Simulation summary

Crystal & Symmetry & Functional & Result & observed \\
\hline
TaSbO4 & #33 & HSE06 & calculated least direct gap 4.18 eV; calculated band gap with spin-orbit coupling 4.15 eV; density 7.43 g/cm³; energy above competing phases -25 meV/atom & band gap 3.7 eV (powder, diffuse reflectance), density 7.53 g/cm³ (stibiotantalite) \\
Al2Cu2Te3Se & #5 & HSE06 & calculated least direct gap 2.06 eV; density 5.10 g/cm³; energy above competing phases 13 meV/atom & - \\
Zn7Mg13Sb4O28F4 & #121 & HSE06 & calculated least direct gap 3.38 eV & - \\
InGa3B4O12 & #155 & HSE06 & calculated least direct gap 4.72 eV & - \\
V6Sn5O24 & #146 & HSE06 & calculated least direct gap 4.02 eV; calculated band gap with spin-orbit coupling 3.93 eV & - \\
VCr3O6 & #148 & r2SCAN+U & calculated least direct gap 1.26 eV & - \\
TlSrPb2SnV3O12 & P-1 & r²SCAN & calculated least direct gap 2.62 eV & - \\
Bi2O3 & P-421c & HSE06 & calculated least direct gap 2.56 eV & band gap 2.58 eV (β, tetragonal) \\
Cu2BaO4 & #74 & HSEsol & calculated least direct gap 3.29 eV; density 5.13 g/cm³; energy above competing phases 49 meV/atom & - \\
MgBi2O5 & #61 & HSE06 & calculated least direct gap 1.68 eV; calculated band gap with spin-orbit coupling 1.67 eV & - \\
SiAs4Se8 & #216 & HSE06 & calculated least direct gap 1.75 eV; calculated band gap with spin-orbit coupling 0.98 eV & - \\
ZnSr2Ge2O7 & #113 & r²SCAN & calculated least direct gap 3.80 eV & band gap 4.31 eV (powder, 295 K, diffuse reflectance) \\
PtHfGe & #186 & r2SCANh & calculated least direct gap 1.09 eV; calculated band gap with spin-orbit coupling 0.80 eV; density 13.09 g/cm³; energy above competing phases 46 meV/atom & - \\
CuHgBe5AlTe8 & P-42m & HSE06 & calculated least direct gap 2.03 eV; calculated band gap with spin-orbit coupling 1.76 eV & - \\
Th3Ba2Na3F18 & #229 & r²SCAN & calculated least direct gap 1.57 eV & - \\
barium fluoride & #129 & HSE06 & calculated least direct gap 8.43 eV & BaF2 (Fm-3m): smallest direct gap 11.0 eV (far-UV reflectance) \\
CdLi2Si2Te2Se4 & #43 & r2SCANh & calculated least direct gap 3.04 eV; calculated band gap with spin-orbit coupling 2.77 eV; density 4.26 g/cm³; energy above competing phases 30 meV/atom & - \\
Y7H2O7F5 & #12 & HSE06 & calculated least direct gap 4.82 eV & - \\
Th3P4 & I-43d & r²SCAN & calculated least direct gap 0.62 eV & band gap 0.44 eV (experimental value quoted from Schoenes et al.) \\
AuSbP2F12 & #64 & HSE06+D3 & calculated least direct gap 5.39 eV; calculated band gap with spin-orbit coupling 5.22 eV; density 3.89 g/cm³; energy above competing phases 142 meV/atom & - \\
Rb7AsS2 & #63 & HSE06+D3 & calculated least direct gap 1.23 eV; calculated band gap with spin-orbit coupling 1.21 eV; density 3.46 g/cm³; energy above competing phases 14 meV/atom & - \\
TiThLa2O7 & #63 & HSE06 & calculated least direct gap 4.59 eV; density 7.27 g/cm³; energy above competing phases 100 meV/atom & - \\
scandium aluminate & #161 & LDA & calculated least direct gap 4.87 eV & - \\
CdLi4Ge2Te3Se4 & #5 & HSE06 & calculated least direct gap 2.43 eV; calculated band gap with spin-orbit coupling 2.21 eV & - \\
cubic GeTe & Fm-3m & HSE06 & calculated least direct gap 0.42 eV & - \\
TiSi2N4 & #194 & r²SCAN & calculated least direct gap 2.03 eV & - \\
Li2GdSiN3 & C2/m & HSE06 & calculated least direct gap 3.55 eV; calculated band gap with spin-orbit coupling 3.30 eV & - \\
Cu3ZnScTe4 & P-43m & HSE06 & calculated least direct gap 2.13 eV & - \\
CdCu2GeTe3Se & #8 & HSE06+D3 & calculated least direct gap 0.88 eV; calculated band gap with spin-orbit coupling 0.62 eV; density 6.17 g/cm³; energy above competing phases 8 meV/atom & - \\
marcasite-type FeP2 & Pnnm & HSE06 & calculated least direct gap 2.05 eV & - \\
hafnium silicate & #14 & HSE06 & calculated least direct gap 6.13 eV; calculated band gap with spin-orbit coupling 6.12 eV & HfSiO4 (amorphous): band gap 6.0 eV \\
AlVO5P & #15 & HSE06 & calculated least direct gap 4.18 eV; density 3.78 g/cm³; energy above competing phases 66 meV/atom & - \\